Crystal, Space group, Case, Method, Bulk modulus K [GPa], experiment
trigonal Cu₂ZrSb₂, #164, -, PET-OMAD-S (machine-learned potential), 68, -
CuInPI, I212121, -, PET-OMat-S (machine-learned potential), 37, -
trigonal copper aluminum oxide (CuAlO₂), #156, -, MACE-MPA-0 (machine-learned potential), 92, CuAlO2 (R-3m): bulk modulus = 200 GPa (high-pressure X-ray diffraction)
rhombohedral InPNi₂O₆, #146, -, CHGNet 0.3.0 (machine-learned potential), 177, -
tetragonal TiTaCSi, #123, -, MACE-MPA-0 (machine-learned potential), 174, -
NaAgCuF4, Pc, -, SevenNet-l3i5 (machine-learned potential), 42, -
rhombohedral ordered Si₀.₅Sn₀.₅, #166, -, r2SCAN meta-GGA, 56, -
monoclinic lanthanum niobate (LaNbO₄), #13, in the YNbO₄ lattice, r2SCAN meta-GGA, 228, LaNbO4 (C2/c): bulk modulus = 111 GPa (high-pressure study to 3.3 GPa)
AuCu3-type YIn₃, #221, -, GGA-PBEsol, 64, -
TiWIn6, C2/m, -, PET-OMat-S (machine-learned potential), 76, -
CuPt-ordered GaP₀.₅As₀.₅, -, -, GFN1-xTB (tight binding), 63, -
rhombohedral Mg₂HfGeO₆, #146, -, GGA-PBE, 147, -
tetragonal CsPbClBr₂, #123, -, WC, 24, -
antiperovskite MgCo₃C, -, -, GGA-PBEsol, 219, -
cubic Sr₃PBi, #221, -, GGA-PBEsol, 33, -
monoclinic AgCo₅Sn₂, #6, -, MACE-MPA-0 (machine-learned potential), 144, -
Na, Im-3m, -, PBEsol+SOC, 8, "bulk modulus = 6.4 GPa (298 K, isothermal)"
Ge3Sn, P-4m2, -, GFN1-xTB (tight binding), 69, -
Si8C7Ge, Pm, -, PET-OMat-S (machine-learned potential), 177, -
iridium (Ir), -, -, DFT-LDA, 393, bulk modulus = 370 GPa (fcc)
monoclinic HfGe₂SiO₈, #3, -, GGA-PBE, 218, -
trigonal NbWAl₂N₄, #156, -, PET-MAD-S 1.6 (machine-learned potential), 234, -
ZnPtAs2, R3m, -, PET-MAD-S 1.6 (machine-learned potential), 79, -
orthorhombic In₇P₃Sb₄, #44, -, MACE-MPA-0 (machine-learned potential), 49, -